compound; symmetry; functional; remark; net spin moment [Bohr magnetons per atom]; experimental value
MnIrGa; P63/mmc; r2SCAN; -; 0.00; -
cubic CsH3Sr; Pm-3m, no. 221; r2SCAN; -; 0.00; -
monoclinic Cu2Na4S3; C2/m, no. 12; r2SCAN; -; 0.00; -
Pa(BH4)4; I-42m; r2SCAN; the magnetic order is undecided; 0.05; -
monoclinic FMnO3Ta; Cc, no. 9; HSE06; -; 0.00; -
orthorhombic LaMoO6Sc; P21212, no. 18; r2SCAN+rVV10; -; 0.00; -
tetragonal HfPd2; I4/mmm, no. 139; PBE; -; 0.00; -
Cu2MnO4; Imma; r2SCAN+U; -; 0.14; -
monoclinic NbSe4Ti; P2/m, no. 10; r2SCAN+rVV10; -; 0.00; -
rhombohedral Bi2Br6Ca3; R-3m, no. 166; vdW-DF-cx; -; 0.00; -
triclinic Al3Na4O14Si3; P1, no. 1; r2SCAN; the magnetic order is undecided; 0.04; -
monoclinic Br4STi2; Cm, no. 8; r2SCAN+rVV10; -; 0.00; -
monoclinic CoCuGa4S8; C2, no. 5; r2SCAN; -; 0.15; -
tetragonal LuNi; I41/amd, no. 141; r2SCAN; -; 0.00; -
CuFeF6; Pn-3; r2SCAN+U; -; 0.38; -
tetragonal Be3CN2O2; P-4m2, no. 115; PBE; -; 0.00; -
LaAsO3; Pnma; PBE; -; 0.00; -
orthorhombic Cu2MgS2; Ibam, no. 72; HSEsol; -; 0.00; -
hexagonal Ag2CaP2Sr; P63/mmc, no. 194; HSE06; -; 0.00; -
MnTe; F-43m; r2SCAN+rVV10; -; 0.00; -
CSZr2 MAX phase; -; PBE; -; 0.00; -
Li7Ca2N; P2/m; r2SCAN+rVV10; -; 0.00; -
Ir7Sn6; P-62m; PBE; -; 0.00; -
hexagonal BeRbSb; P63/mmc, no. 194; r2SCAN+rVV10; -; 0.00; -
beta-PbO; Pbcm; HSE06+D3; -; 0.00; -
ZnInGaTe4; I-4; r2SCAN; -; 0.00; -
MnSnO4; I41md; r2SCAN+U; -; 0.00; -
rhombohedral La2MnNiO6; -; PBE; -; 0.50; La2MnNiO6 (B-site ordered monoclinic double perovskite, P21/c): saturation moment per atom 0.425 μB (ceramic, 10 K, SQUID-VSM magnetometry)
monoclinic Al3PSe3; Cm, no. 8; r2SCAN; -; 0.00; -
orthorhombic ClOTl; Pmmn, no. 59; rev-vdW-DF2; -; 0.00; -
LiAcS2; P212121; r2SCAN; -; 0.00; -
tetragonal Bi3LuTh5; I4/mmm, no. 139; r2SCAN+rVV10; -; 0.00; -